Task: estimate the r2SCAN meta-GGA result for GeHg₂Sb₄Sn (space group #82).
Answer: formation energy 0.0 eV per atom

Task: estimate the HSE06 hybrid DFT result for Ni₂W (space group #63).
Answer: formation energy 0.0 eV per atom

Task: estimate the DFT-LDA result for CdGa₂O₄ (cadmium gallium oxide) (space group #111).
Answer: formation energy -1.8 eV per atom
Experimentally, CdGa2O4 (Fd-3m) has a formation enthalpy of -324.1 kcal/mol (298 K).

Task: estimate the r²SCAN+D3(BJ) result for Br₆Ga₂Pb (space group #146).
Answer: formation energy -1.1 eV per atom

Task: estimate the OFR2 result for KGaO2 (space group I-42d).
Answer: formation energy -1.9 eV per atom

Task: estimate the vdW-DF-cx result for IrSe₄Sn (space group #12).
Answer: formation energy -0.3 eV per atom

Q: What does MACE-MPA-0 (machine-learned potential) give for GdAlO₃ (gadolinium orthoaluminate) (space group #167)?
A: The formation energy is -3.4 eV per atom.
Measurements on GdAlO3 (perovskite, Pnma) find a formation enthalpy of -1785 kJ/mol (298 K).

Q: What does PET-OMat-S+D3(BJ) (machine-learned potential) give for BeS₂Zn (space group #26)?
A: The formation energy is -1.0 eV per atom.

Task: estimate the mBEEF result for PbSi3Ge4 (space group R3m) (remark: doubtful: it includes the strain energy of another functional's geometry).
Answer: formation energy 0.1 eV per atom

Task: estimate the PET-OMat-S (machine-learned potential) result for AuHfMnRh (space group #216).
Answer: formation energy -0.4 eV per atom

Q: What does DFT-LDA give for BaInSb (space group #156)?
A: The formation energy is -0.7 eV per atom.

Task: estimate the DFT-LDA result for Ag₂AlInO₄ (space group #164) (remark: doubtful: it includes the strain energy of another functional's geometry).
Answer: formation energy -1.7 eV per atom

Q: What does r2SCAN meta-GGA give for As₃B₆PSb₂ (space group #1)?
A: The formation energy is 0.0 eV per atom.

Q: What does HSE06+D3(BJ) give for P2Sb2S3 (space group R-3m)?
A: The formation energy is 0.1 eV per atom.

Q: What does GAM give for As₄Ga₃In₄P₃ (space group #160)?
A: The formation energy is -0.2 eV per atom.

Task: estimate the DFT (PBEsol) result for Ag3Al2GaO6 (space group C2/m).
Answer: formation energy -1.8 eV per atom

Q: What does TM give for AgTi (space group #187) (remark: doubtful: it includes the strain energy of another functional's geometry)?
A: The formation energy is 0.0 eV per atom.
As measured, AgTi (P4/nmm) has a formation enthalpy of -3.199 kJ/mol, or -0.01658 eV/atom (powder, direct synthesis calorimetry).

Task: estimate the HSE06 hybrid DFT result for CoNi₂P₆Si₃ (space group #5).
Answer: formation energy -0.2 eV per atom

Q: What does DFT (PBEsol) give for BaZrS3 (space group Cmmm)?
A: The formation energy is -1.9 eV per atom.

Task: estimate the AM05 result for Li₂Se₃Si (space group #9).
Answer: formation energy -0.9 eV per atom

Q: What does BLYP give for C₄Mo₂SiTi (space group #156) (remark: doubtful: it includes the strain energy of another functional's geometry)?
A: The formation energy is 0.0 eV per atom.

Q: What does DFT-LDA give for AlC₂MgV₄ (space group #187)?
A: The formation energy is -0.4 eV per atom.

Task: estimate the r2SCAN meta-GGA result for S₄SnZn₂ (space group #82).
Answer: formation energy -0.7 eV per atom

Q: What does r2SCAN meta-GGA give for ordered MoGe₀.₅Sn₀.₅ (space group #166)?
A: The formation energy is 0.8 eV per atom.